{"formula": "orthorhombic Li2H4O2BrI", "sg": "Pmm2", "case": "uniaxial [001] strain of -1%", "xc": "GW (G₀W₀@r²SCAN)", "calculated band gap [eV]": 6.6}
{"formula": "monoclinic CdSrBaB2O6", "sg": "Cm", "xc": "r²SCAN+D3(BJ)", "mean electron effective mass [m_e]": 0.46}
{"formula": "monoclinic HfSe2IBr", "sg": "C2", "xc": "LDA", "hole mass (harmonic mean over directions) [m_e]": 1.566}
{"formula": "rhombohedral Bi2Ag3K3", "sg": "R-3m", "xc": "r²SCAN+D3(BJ)", "volume [Å³/atom]": 31}
{"formula": "tetragonal In2CdSiN4", "sg": "I-42m", "case": "under 5 GPa", "xc": "HSE06", "calculated smallest direct gap [eV]": 2.153}
{"formula": "orthorhombic NiYSi2", "sg": "Amm2", "xc": "PBEsol", "volume [Å³/atom]": 19}
{"formula": "tetragonal Al4InPSb4", "sg": "I-4", "xc": "r2SCAN", "formation energy [eV/atom]": -0.3}
{"formula": "RuCuP", "sg": "F-43m", "xc": "PBEsol", "remark": "without LO-TO splitting", "highest zone-center phonon frequency [cm-1]": 368}
{"formula": "monoclinic Zr2SnSe3Te3", "sg": "Cm", "xc": "rVV10", "formation energy [eV/atom]": -0.7}
{"formula": "hexagonal AgHf4N2S", "sg": "P-6m2", "xc": "PBEsol", "volume [Å³/atom]": 15}
{"formula": "tetragonal TlAlP2", "sg": "I-42d", "xc": "PBEsol", "volume [Å³/atom]": 23}
{"formula": "cubic Zn3BeS4", "sg": "P-43m", "case": "uniaxial [001] strain of +1.6%", "xc": "r2SCAN", "energy relative to the unstrained cell [meV/atom]": 1.073, "uniaxial stress, positive in tension [GPa]": 1.202}
{"formula": "trigonal Cs3BrI2", "sg": "P-3m1", "xc": "PBEsol+D3(BJ)", "volume [Å³/atom]": 49}
{"formula": "tetragonal Al4PAs3", "sg": "I-42m", "xc": "r2SCAN", "bulk modulus [GPa]": 80}
{"formula": "Ga2Al3O8", "sg": "C2/m", "case": "-1% biaxial strain in the (010) plane", "xc": "r2SCAN", "volume [Å³/atom]": 10}
{"formula": "trigonal Ga2Au2CaSr", "sg": "P-3m1", "case": "+1.5% strain along [1-100], no Poisson relaxation", "xc": "HSE06", "remark": "without LO-TO splitting", "highest zone-center phonon frequency [cm-1]": 203}
{"formula": "orthorhombic Zn4BeSeTe4", "sg": "Imm2", "case": "+0.5% (100) biaxial strain", "xc": "HSEsol", "calculated band gap [eV]": 2.2}
{"formula": "tetragonal Sn3NiBa", "sg": "I4mm", "case": "in the SrNiSn3 lattice", "xc": "r2SCAN", "phonon-limited resistivity at 300 K [μΩ cm]": 19}
{"formula": "trigonal Cu2SrBaSi2", "sg": "P-3m1", "xc": "PBEsol", "bulk modulus [GPa]": 60}
{"formula": "Li2AgSn", "sg": "Fm-3m", "xc": "PBEsol", "density of states within about 0.2 eV of the Fermi level [states/eV per atom]": 0.283, "mean Fermi velocity [10⁵ m/s]": 10.85, "Drude plasma energy (mean over directions) [eV]": 7.274, "resistivity times mean free path, ρλ (mean over directions) [10⁻¹⁶ Ω m²]": 10.06}
{"formula": "fluorite-type PtAl2", "sg": "Fm-3m", "case": "-1.2% uniaxial strain along [001]", "xc": "LAK", "volume [Å³/atom]": 17, "observed": "unstrained PtAl2 (Fm-3m): volume 17.20 Å³/atom (diffraction)"}
{"formula": "half-Heusler RhZrSb", "case": "+1.5% equibiaxial strain in (110), other strain components zero", "xc": "PET-MAD-S 1.6 (machine-learned potential)", "energy relative to the unstrained cell [meV/atom]": 9.033, "mean in-plane stress, positive in tension [GPa]": 4.519}
{"formula": "tetragonal Al2InP3", "sg": "I-4m2", "case": "uniaxial [001] strain of +2%", "xc": "r2SCAN", "volume [Å³/atom]": 22}
{"formula": "cubic TlRuBa2O6", "sg": "Fm-3m", "xc": "optB88-vdW", "remark": "not the ground state", "lowest optical phonon at the zone centre (negative if imaginary) [cm⁻¹]": -141.2}
{"formula": "YSc2GaN4", "sg": "Cmmm", "case": "-2.4% biaxial strain in the (001) plane", "xc": "PBEsol", "lowest optical phonon at the zone centre (negative if imaginary) [cm⁻¹]": 115.8}
{"formula": "rhombohedral Mn4SSeTe2", "sg": "R3m", "xc": "PBEsol", "density of states within about 0.2 eV of the Fermi level [states/eV per atom]": 0.604, "spin polarisation near the Fermi level [%]": -47.23, "largest spin moment on one atom [μB]": 4.112}
{"formula": "tetragonal GaCuGe", "sg": "P4/nmm", "xc": "PET-MAD-S 1.6 (machine-learned potential)", "shear modulus (Hill average) [GPa]": 31.07, "Young's modulus (Hill average) [GPa]": 83.39, "elastic constant C11 [GPa]": 129.8, "elastic constant C12 [GPa]": 67.58, "elastic constant C13 [GPa]": 68.13, "elastic constant C33 [GPa]": 125.5}
{"formula": "orthorhombic NaSe", "sg": "Immm", "xc": "r2SCAN", "density of states within about 0.2 eV of the Fermi level [states/eV per atom]": 0.323, "mean Fermi velocity [10⁵ m/s]": 6.707}
{"formula": "CaLaPb6", "sg": "Fm-3m", "xc": "PBEsol", "formation energy [eV/atom]": -0.4}
{"formula": "BaSnWO6", "sg": "P312", "case": "on the lattice of SrSnWO6", "xc": "PBEsol", "remark": "without LO-TO splitting", "highest zone-center phonon frequency [cm-1]": 789}
{"formula": "rhombohedral Nb3HfO6", "sg": "R-3", "xc": "HSE06", "formation energy [eV/atom]": -2.8}
{"formula": "hexagonal ZrTaB4", "sg": "P6/mmm", "xc": "LAK", "density of states within about 0.2 eV of the Fermi level [states/eV per atom]": 0.220}